Calculated properties

## C15 ZrZn₂
LDA results
E_f: -0.3 eV/atom
expt.: formation enthalpy = -148 kJ/mol (298 K)

## hexagonal MnPtGa [P63/mmc]
r2SCAN0 results
m_spin(Mn): 4.39 μB

## alpha-Mg₃Bi₂ [P3̄m1]
OFR2 results
bulk modulus K: 41 GPa
expt.: bulk modulus = 37 GPa (trigonal CaAl2Si2-type, 300 K, equation of state fit to powder XRD)

## rock salt LaS [Fm3̄m]
SCAN results
remark: the same as its TO mode, since it is a metal in this method
longitudinal-optical (LO) phonon frequency at the Brillouin zone center: 257 cm-1

## MnSO4 [Cmcm]
r2SCANh results
calculated VBM–CBM gap: 5.4 eV

## Zn₂P₂S₆ [C2/m], using the r2SCAN-rVV10 relaxed structure
G0W0@HSE06 results
calculated min. direct gap: 4.13 eV

## triclinic CuWO4 [P-1]
B3LYP results
shear modulus (isotropic average): 46.1 GPa
Young's modulus (isotropic average): 116 GPa
ν (polycrystalline): 0.262
C11: 158 GPa
C12: 89.1 GPa
C13: 86.6 GPa

## antifluorite K2Se [Fm-3m], on the r2SCAN+rVV10 structure
PBE0 results
calculated min. direct gap: 3.87 eV

## tetragonal spinel ZnMn₂O₄
r2SCAN+rVV10 results
E_f: -2.0 eV/atom
expt.: formation enthalpy = -1337 kJ/mol, or -1.9796 eV/atom (hetaerolite, 298.15 K)

## calcite-type MgCO₃
revPBE results
lattice parameter along the a axis: 4.724 Å
lattice constant c: 15.495 Å
expt.: a = 4.633, c = 15.016 Å (magnesite, synthetic)

## KSb₅S₈ [Pc]
HSEsol results
E_f: -0.4 eV/atom

## rock salt TmTe [Fm3̄m], valence configuration includes 4f
r2SCANh results
total magnetic moment per atom: 0.0 Bohr magnetons per atom

## rock salt TbN
PBE0 results
remark: 4f levels left out
calculated min. direct gap: 1.79 eV

## hexagonal YInO₃ [P6₃cm]
revPBE+D3 results
E_f: -2.6 eV/atom

## La₄InSbS₉ [P4₁2₁2]
RPBE results
calculated VBM–CBM gap: 2.3 eV
expt.: optical gap = 2.07 eV

## PbFCl-type BiOBr, using the r2SCAN-rVV10 relaxed structure
G0W0@r2SCAN results
calculated min. direct gap: 3.91 eV
expt.: smallest direct gap = 3.0 eV (293 K, optical absorption)

## CaTiSiO5 [C2/c]
vdW-DF-cx results
lattice parameter along the a axis: 6.552 Å
b: 8.705 Å
lattice constant c: 7.027 Å
β angle: 113.66 degrees

## europium selenide EuSe₂ [I4/mcm]
LDA results
m_spin(Eu): 6.64 μB

## BaV₂O₅(SeO₃) [Pnma]
B3LYP results
average volume per atom: 15 Å³ per atom
expt.: volume = 14.02 Å³/atom (296 K, diffraction)

## thorium silicide ThSi [Pnma]
HSEsol results
average volume per atom: 24 Å³ per atom
expt.: volume = 24.08 Å³/atom (diffraction)

## nickel silicide Ni₃₁Si₁₂ [P321]
vdW-DF-cx results
E_f: -0.5 eV/atom
expt.: formation enthalpy = -1850 kJ/mol, or -0.4459 eV/atom

## tetragonal zircon BiVO4 [I41/amd]
HSE06+D3 results
average volume per atom: 14 Å³ per atom
expt.: volume = 14.63 Å³/atom (diffraction)

## chromium carbide Cr₃C₂ [Pnma]
r2SCAN+D3 results
shear modulus (isotropic average): 172 GPa
Young's modulus (isotropic average): 418 GPa
ν (polycrystalline): 0.215
C11: 361 GPa
C12: 150 GPa
C13: 156 GPa
expt.: shear modulus = 182 GPa (polycrystal, ultrasonic interferometry), Young's modulus = 373 GPa (orthorhombic, ceramic), Poisson's ratio = 0.28

## orthorhombic BiTaO₄
r2SCAN0 results
remark: of the electrons alone, at long wavelengths
real part of the refractive index: 2.18
double refraction: 0.0452

## β-FeSe [P4/nmm]
r2SCAN+rVV10 results
average volume per atom: 21 Å³ per atom
expt.: volume = 19.65 Å³/atom (293 K, diffraction)

## intermetallic FeGa₃ [P4₂/mnm], r2SCAN-optimized structure
diffusion Monte Carlo results
cohesive energy (E_c): 3.03 eV/atom

## CuP2 [P21/c]
LAK results
lattice parameter along the a axis: 5.846 Å
b: 4.868 Å
lattice constant c: 7.636 Å
β angle: 112.22 degrees
expt.: a = 5.8, b = 4.806, c = 7.526 Å (X-ray diffraction, on the paper's own axes)

## rock salt UN
MS2 results
average volume per atom: 14 Å³ per atom
expt.: volume = 14.56 Å³/atom (diffraction)

## BiTeI [P3m1]
r2SCAN+rVV10 results
remark: the highest polar mode's
zone-center TO phonon frequency: 153 cm-1

## niobium iodide NbI₅ [P1̄]
revPBE+D3 results
calculated min. direct gap: 0.69 eV

## Na₃MoO₄Cl [P4/nmm], r2SCAN-optimized structure
LC-ωPBE results
calculated VBM–CBM gap: 11.5 eV

## alpha-FeP4 [P21/c]
HSEsol results
calculated min. direct gap: 2.12 eV
expt.: band gap = 0.32 eV (monoclinic, 300 K, thermal gap, twice the resistivity activation energy, resistivity vs temperature)